| Compound | Symmetry | observed | Functional | Optical dielectric constant calculated with r2SCAN |
|---|---|---|---|---|
| GeSi5 | #119 | - | DFT (r2SCAN) | 12.07 |
| In5S5Br | #31 | - | DFT (r2SCAN) | 7.70 |
| LaNdAl2O6 | R32 | - | DFT (r2SCAN) | 4.32 |
| thorium zirconium selenide ThZrSe6 | #6 | - | DFT (r2SCAN) | 7.60 |
| MgIn4P4Te | #44 | - | DFT (r2SCAN) | 8.63 |
| cesium zinc gold telluride CsZnAuTe2 | #67 | - | DFT (r2SCAN) | 5.73 |
| hexagonal YAlO3 | P63/mmc | YAlO3 (orthorhombic distorted perovskite (Pbnm), Pnma): electronic permittivity 3.7 (single crystal, along c, 300 K, spectroscopic ellipsometry) | DFT (r2SCAN) | 3.54 |
| Sb4SeS6 | #3 | - | DFT (r2SCAN) | 9.18 |